Calculated properties

| crystal | space group | system | functional | result | measured |
|---|---|---|---|---|---|
| ilmenite-type ZnSnO3 | R-3 | - | an optimally tuned hybrid with spin-orbit coupling | calculated energy band gap 4.03 eV | optical gap = 3.7 eV (at an unstated temperature, by optical absorption) |
| Sc2GeO5 | C2/c | Sc-site Sr (SrSc) | r2SCAN, against HSE06's band edges | acceptor ionization energy ΔE_A from the valence band edge 1.44 eV; trap depth of the deepest defect level, relative to the nearest band edge 1.44 eV | - |
| Cu2HgSnTe3S | Cm | - | HSE06 | calculated direct band gap 0.41 eV | - |
| alpha-trigermanium tetranitride | - | Ge-site Lu (LuGe) | r2SCAN, against HSE06's band edges | acceptor ionization energy ΔE_A from the valence band edge 0.81 eV; trap depth of the deepest defect level, relative to the nearest band edge 0.81 eV; defect emission peak energy 2.36 eV; classical capture barrier 2.25 eV | - |
| monoclinic Cr3S4 | - | - | r²SCAN | bulk modulus B 76 GPa | - |
| LaNiAl6 | P4/mmm | (001) surface, no spin | r²SCAN | E_surf 1.25 J/m^2 | - |
| Nb2W3Mo2 | R-3m | - | r²SCAN | energy of hydrogen adsorption with the regularized-restored SCAN (r²SCAN) functional -0.93 eV; energy of nitrogen adsorption with the regularized-restored SCAN (r²SCAN) functional -2.40 eV; r2SCAN adsorption energy of H relative to that of N 1.46 eV | - |
| NdSbSe | Pnma | (100) surface plane | r²SCAN | vacuum work function 5.05 eV | - |
| CoSn-type TlPt | - | NM calculation | r²SCAN | volume per atom 21.9 A^3/atom | - |
| TlZn3GaO6 (thallium zinc gallium oxide) | R3m | - | r²SCAN | magnetic moment 0.00 μ_B/atom | - |
| Tb2CuGe3 (terbium copper germanide) | Fmmm | (100) surface plane, slab: large | RPBE | DFT-RPBE adsorption energy E_ads of H -0.96 eV | - |
| NaGdCu2P2 (sodium gadolinium copper phosphide) | P-3m1 | - | r²SCAN | mass density 5.66 g/cm³; energy relative to the most stable decomposition products -23 meV per atom; cohesive energy of the solid 4.12 eV per atom; DOS(E_F) 0.10 per eV per atom | - |
| chalcopyrite MgGeSb2 | - | - | r2SCAN+rVV10 | volume per atom 31.0 A^3/atom | - |
| β-carborundum | - | N interstitial defect (N_i) | r2SCAN, against HSE06's band edges | donor ionisation energy (E_C − E_D) 0.65 eV; acceptor ionization energy ΔE_A from the valence band edge 2.05 eV; trap depth of the deepest defect level, relative to the nearest band edge 0.65 eV | - |
| Ta3Te2 (tantalum telluride) | I4/mmm | - | r2SCAN+D4 | shear elastic modulus 29 GPa; E-modulus 76 GPa | - |
| Lu | P63/mmc | (20-23) surface | r2SCAN+rVV10 | E_surf 1.39 J/m^2 | - |